DFT results

r2SCAN+U predicts that the sodium nickel ruthenium oxide Na₄NiRuO₆ (space group #5) has an average volume per atom of 10.8 A^3/atom. rev-vdW-DF2 predicts that Ge₉Te (space group #36) has an average volume per atom of 25.2 A^3/atom. r2SCAN gives La2BiV3O12 (space group P-1) an average volume per atom of 13.2 A^3/atom. r2SCAN+D4 predicts that BiAsO3 (space group P21/c) has an average volume per atom of 15.0 A^3/atom. PBEsol gives Ta5VRe4 (space group P4/mmm) an average volume per atom of 15.8 A^3/atom. r2SCAN+rVV10 gives ZnAlSbTe (space group Pmm2) an average volume per atom of 28.7 A^3/atom. r2SCAN gives the scandium palladium silicide Sc₂PdSi₃ (space group #59) an average volume per atom of 17.0 A^3/atom. optB86b-vdW gives the Pb-Bi compound PbBi (space group #129) an average volume per atom of 31.9 A^3/atom. r2SCAN predicts that the Ca-Au-Hg-Bi compound CaAu₃HgBi (space group #160) has an average volume per atom of 22.1 A^3/atom. r2SCAN+U predicts that the manganese titanium oxide MnTi₂O₅ (space group #2) has an average volume per atom of 10.9 A^3/atom. r2SCAN predicts that the Cu-Au-Sn compound CuAu₄Sn (space group #146) has an average volume per atom of 17.4 A^3/atom. r2SCAN+rVV10 gives the thallium lead bromide Tl₆PbBr₈ (space group #148) an average volume per atom of 35.1 A^3/atom. r2SCAN+rVV10 gives molybdenum sulfoselenide (space group #164) an average volume per atom of 19.3 A^3/atom. r2SCAN predicts that the potassium indium arsenide KInAs₄ (space group #62) has an average volume per atom of 28.1 A^3/atom. r2SCAN predicts that SnO2 (space group Pbca) has an average volume per atom of 12.6 A^3/atom. When SnO2 (P42/mnm) is measured, the volume is 11.97 Å³/atom (diffraction). HSE06 predicts that BePtO3 (space group R-3c) has an average volume per atom of 9.2 A^3/atom.